According to rigid-ion Morse (force field), zinc silicate-II (at 3 GPa) has a V/N of 11 Å³ per atom. When Zn2SiO4 (R-3) at ambient pressure is measured, the volume is 12.42 Å³/atom (diffraction).

At the DFT (PBEsol) level, MoSe3 (space group P6322) shows a V/N of 22 Å³ per atom.

According to DFT (r2SCAN), ordered Mg0.25Zn0.75S0.25Se0.75 (space group Pmm2) has a V/N of 23 Å³ per atom.

According to DFT (PBEsol), ordered Al1.5In0.5SbBi (space group Fmm2) has a V/N of 32 Å³ per atom.

According to MACE-MPA-0 (machine-learned potential), Ba3SrTaNbS9 (space group P3m1) has a V/N of 28 Å³ per atom.

At the DFT (r2SCAN) level, SrO2 (space group Immm) (at 2.5 GPa) shows a V/N of 15 Å³ per atom. In experiments on SrO2 (I4/mmm) at ambient pressure, the volume is 13.76 Å³/atom (diffraction).

According to r2SCAN-L, antiperovskite Y3AlC has a V/N of 23 Å³ per atom.

According to hybrid DFT (HSE06), Zr2IrCo3 (space group R-3m) has a V/N of 14 Å³ per atom.

At the SCAN level, ordered GeS0.5Se0.5 (space group I4_1/amd) shows a V/N of 21 Å³ per atom.

According to DFT (PBEsol), Li2Au2SnPbO4 (space group C2) has a V/N of 15 Å³ per atom.

According to SevenNet-0 (machine-learned potential), NaCuHgSnSe4 (space group I-4) (+2.4% biaxial strain in the (110) plane) has a V/N of 29 Å³ per atom.

At the HSE12s level, FeB-type hafnium monosilicide (+1.5% biaxial strain in the (100) plane) shows a V/N of 17 Å³ per atom. Measurements on unstrained HfSi (Pnma) find a volume of 16.97 Å³/atom (diffraction).